Simulation summary

formula & symmetry & system & measured & theory & remark & result \\
\hline
CrFe5Al4 & P4/mmm & - & - & PBEsol & - & lattice constant a 2.811 Å; lattice constant c 14.26 Å; density 6.472 g/cm³; mean distance to the nearest neighbour 2.427 Å; shortest distance from Al to its first shell of neighbours 2.437 Å; longest distance from Al to its first shell of neighbours 2.850 Å \\
orthorhombic Cs3 Rb1 Se2 & Fmmm & - & - & PBEsol & - & formation energy -1.08 eV/atom \\
orthorhombic Nb2 Re1 S8 W1 & Amm2 & - & - & r2SCAN+rVV10 & - & density 6.098 g/cm³; mean distance to the nearest neighbour 2.414 Å; lattice constant a 12.17 Å; lattice constant b 6.497 Å; lattice constant c 11.19 Å \\
TaCoIrNi & Pmmm & - & - & LDA & - & density of states within about 0.2 eV of the Fermi level 0.733 states/eV per atom; mean Fermi velocity 2.672 10⁵ m/s; spin polarisation near the Fermi level -27.57 %; shear modulus (Hill average) 152.0 GPa; Young's modulus (Hill average) 390.7 GPa; largest spin moment on one atom 0.396 μB \\
ScAgAlSn & Pmmm & - & - & LDA & - & bulk modulus 97 GPa \\
triclinic Au1 Cd1 F5 & P-1 & biaxially strained by -0.75% in the (001) plane & - & PBEsol & - & hole mass (harmonic mean over directions) 1.949 m_e; energy relative to the unstrained cell 0.378 meV/atom; mean in-plane stress, positive in tension -0.489 GPa \\
MnTe2 & R-3m & - & - & r2SCAN+rVV10 & - & computed band gap 0.00 eV \\
orthorhombic N10 Ta3 V3 & Amm2 & (001) biaxial strain, ε$_∥$ = +1%, ε$_⊥$ = 0 & - & TM & - & hole mass (harmonic mean over directions) 0.468 m_e \\
triclinic C$_{13}$H$_6$Se$_{12}$ & P-1 & - & - & TM & - & mean electron effective mass 1.96 m_e \\
rhombohedral Hf1 O3 Zn1 & R-3 & - & - & PBEsol & - & shear modulus (Hill average) 41.07 GPa; Young's modulus (Hill average) 114.1 GPa; elastic constant C11 304.4 GPa; elastic constant C12 170.7 GPa; elastic constant C13 102.5 GPa \\
orthorhombic Al6 As5 Ga1 P2 & Imm2 & - & - & PET-OMAD-S (machine-learned potential) & - & lowest optical phonon at the zone centre (negative if imaginary) 52.25 cm⁻¹ \\
trigonal S1 Se7 Ta1 W3 & P3m1 & [11-20] axis strained uniaxially by -0.5% & - & r2SCAN+D3(BJ) & - & density of states within about 0.4 eV of the Fermi level 0.197 states/eV per atom; energy relative to the unstrained cell 0.312 meV/atom; uniaxial stress, positive in tension -0.930 GPa \\
monoclinic Hg1 Mg2 Se4 Zn1 & Cm & - & - & MACE-MPA-0 (machine-learned potential) & - & volume 27.2 Å³/atom \\
C12H8AgN5O3 & C2 & at 1.5 GPa & - & r2SCAN+D3(BJ) & - & lattice constant a 26.72 Å; lattice constant b 6.242 Å; lattice constant c 3.438 Å; density 2.202 g/cm³; mean distance to the nearest neighbour 1.192 Å; shortest distance from H to its first shell of neighbours 1.078 Å \\
tetragonal Mn8 Pd1 Ru3 & P4/mmm & - & - & PBEsol & doubtful & volume 12.4 Å³/atom \\
YbPd2Pt & P4/mmm & -0.8% biaxial strain in the (001) plane & - & r2SCAN+D3(BJ)-ATM & - & mean Fermi velocity 0.722 10⁵ m/s; energy relative to the unstrained cell 1.411 meV/atom; mean in-plane stress, positive in tension -1.545 GPa \\
D019 Ti$_3$In & - & [1-100] axis strained uniaxially by +0.5% & - & r2SCAN & - & mean transverse strain -0.156 % \\
tetragonal sodium lanthanum titanate & P4/mmm & biaxially strained by +2% in the (100) plane & - & PBEsol & - & volume 11.9 Å³/atom \\
rhombohedral Mg1 Se1 Te4 Zn4 & R3m & - & - & PBEsol & - & hole mass (harmonic mean over directions) 0.218 m_e \\
hexagonal Hf2 N6 W3 Zr1 & P-62m & - & - & TPSS & - & volume 11.1 Å³/atom \\
monoclinic In2 Nb1 O8 Ta1 & P2 & - & - & LAK & doubtful & hole mass (harmonic mean over directions) 2.099 m_e \\
tetragonal Cl4 I2 K2 W1 & I4/mmm & - & - & vdW-DF3-opt2 & - & formation energy -1.32 eV/atom \\
tetragonal Co1 Cu1 Ge2 Sr1 & I-4m2 & - & - & MACE-MPA-0 (machine-learned potential) & - & volume 18.5 Å³/atom \\
Na2Ba2UO2S4 & P-1 & - & - & PBEsol & doubtful & mean electron effective mass 6.43 m_e \\
GaScN2 & P-3m1 & - & - & r2SCAN+rVV10 & - & shear modulus (Hill average) 74.47 GPa; Young's modulus (Hill average) 196.4 GPa; elastic constant C11 240.2 GPa; elastic constant C12 164.6 GPa; elastic constant C13 130.5 GPa \\
monoclinic Hf3 Ni4 Zn2 & C2/m & - & - & PBEsol & - & density of states within about 0.2 eV of the Fermi level 0.675 states/eV per atom \\
β-cristobalite silica & I-42d & applied [100]–[001] shear of +6.75% & unstrained SiO2 (P42/mnm): optical gap 8.75 eV (single crystal, 290 K, optical absorption threshold) & revPBE0 & - & computed smallest direct gap 8.345 eV; energy relative to the unstrained cell 7.801 meV/atom; shear stress 2.750 GPa \\
Ta3WSe6 & R3 & - & - & PBEsol & - & formation energy -0.46 eV/atom \\
Li2MgCdSb2 & P-4m2 & - & - & PBEsol & without LO-TO splitting & highest zone-center phonon frequency 320 cm-1 \\
cubic Pt7 W1 & Fm-3m & - & - & MACE-MPA-0 (machine-learned potential) & - & formation energy -0.08 eV/atom \\
rhombohedral Ru2 W3 & R-3m & - & - & LAK & - & density of states within about 0.2 eV of the Fermi level 0.643 states/eV per atom \\
trigonal In6 Si1 Sr2 & P-3m1 & - & - & r2SCAN & - & density 6.063 g/cm³; mean distance to the nearest neighbour 3.004 Å; lattice constant a 6.676 Å; lattice constant c 6.332 Å; mean distance from the Si site to its 6 nearest neighbours 2.865 Å \\